{"compound": "wurtzite InSb", "system": "-1.5% biaxial strain in the (0001) plane", "method": "LDA", "volume [Å³/atom]": 33, "expt.": "unstrained InSb (F-43m): volume 34.12 Å³/atom (diffraction)"}
{"compound": "CdMgO4Zn2", "space_group": "P3m1", "system": "+1% biaxial strain in the (11-20) plane", "method": "PBE", "mean electron effective mass [m_e]": 0.18}
{"compound": "Ti4TaGa4Al", "space_group": "C2/m", "method": "SevenNet-l3i5 (machine-learned potential)", "lowest optical phonon at the zone centre (negative if imaginary) [cm⁻¹]": 68.00}
{"compound": "rock-salt AsIn", "method": "PBEsol", "lattice constant a [Å]": 5.654, "density [g/cm³]": 6.971, "mean distance to the nearest neighbour [Å]": 2.827, "expt.": "AsIn (cubic, F-43m): density 5.67 g/cm³ (298 K)"}
{"compound": "BaHfO6SrZr", "space_group": "Pmmm", "system": "at 5 GPa", "method": "SevenNet-l3i5+D3(BJ) (machine-learned potential)", "volume [Å³/atom]": 14}
{"compound": "Cu5Ni3", "space_group": "P2/m", "system": "+1.5% biaxial strain in the (010) plane", "method": "EAM (force field)", "energy relative to the unstrained cell [meV/atom]": 4.525, "mean in-plane stress, positive in tension [GPa]": 4.113}
{"compound": "hexagonal close-packed Pd", "method": "r2SCAN", "volume [Å³/atom]": 15, "expt.": "Pd (Fm-3m): volume 14.71 Å³/atom (diffraction)"}
{"compound": "NTi", "system": "+1.5% shear strain between [001] and [110]", "method": "rev-vdW-DF2", "density of states within about 0.2 eV of the Fermi level [states/eV per atom]": 0.418, "mean Fermi velocity [10⁵ m/s]": 7.063, "energy relative to the unstrained cell [meV/atom]": 1.105, "shear stress [GPa]": 2.497}
{"compound": "CTi", "space_group": "P-6m2", "method": "PBEsol", "remark": "doubtful: it includes the strain energy of another functional's geometry", "energy relative to the rocksalt structure [meV/atom]": 703.4}
{"compound": "ordered Ga0.5Al0.5N", "space_group": "P3m1", "system": "-1% biaxial strain in the (0001) plane", "method": "PBE", "volume [Å³/atom]": 11}
{"compound": "AlB3N4", "space_group": "P-6m2", "method": "revPBE", "theoretical band gap [eV]": 2.3}
{"compound": "LiZnSb", "space_group": "P4/nmm", "method": "LAK", "theoretical band gap [eV]": 0.0}
{"compound": "O9Pb3SnTi2", "space_group": "Cm", "system": "+1.5% shear strain between [001] and [010]", "method": "PBE", "theoretical band gap [eV]": 2.2}
{"compound": "S8Sn2VW", "space_group": "C2/m", "method": "PBEsol", "density of states within about 0.4 eV of the Fermi level [states/eV per atom]": 0.473}
{"compound": "GaIn3SSe3", "space_group": "P3m1", "method": "PBE+D3(BJ)", "formation energy [eV/atom]": -0.5}
{"compound": "As4BaCo6", "space_group": "P-6m2", "method": "PBE", "lattice constant a [Å]": 6.942, "lattice constant c [Å]": 3.757}
{"compound": "Pb6SSe3Te2", "space_group": "P3m1", "method": "RPBE", "mean electron effective mass [m_e]": 0.19}
{"compound": "NbSi2C3", "space_group": "P3m1", "method": "SevenNet-0 (machine-learned potential)", "shear modulus (Hill average) [GPa]": 79.60, "Young's modulus (Hill average) [GPa]": 210.2, "elastic constant C11 [GPa]": 311.5, "elastic constant C12 [GPa]": 126.5, "elastic constant C13 [GPa]": 133.5, "elastic constant C33 [GPa]": 345.5}
{"compound": "BiCs2H6Rb", "space_group": "Fm-3m", "method": "PBE", "theoretical smallest direct gap [eV]": 2.157}
{"compound": "MgNa2Se2", "space_group": "Ibam", "method": "PBEsol", "mean electron effective mass [m_e]": 0.21}
{"compound": "GaInO4Zn", "space_group": "R3m", "system": "+1.5% biaxial strain in the (0001) plane, other dimensions held", "method": "PBE+D3(BJ)", "remark": "doubtful", "hole mass (harmonic mean over directions) [m_e]": 0.920}
{"compound": "half-Heusler CoMnSb", "space_group": "F-43m", "method": "PBEsol", "net magnetic moment [μB/atom]": 1.0, "expt.": "saturation moment per atom 1.33 μB (C1b)"}
{"compound": "CaO6PbSn2", "space_group": "Amm2", "method": "PBE", "density [g/cm³]": 7.065, "mean distance to the nearest neighbour [Å]": 2.155, "lattice constant a [Å]": 4.145, "lattice constant b [Å]": 8.103, "lattice constant c [Å]": 8.127, "mean distance from the Ca site to its 4 nearest neighbours [Å]": 2.552}
{"compound": "Cd3Hg3S4Se2", "space_group": "Cm", "method": "Stillinger-Weber (force field)", "bulk modulus [GPa]": 60}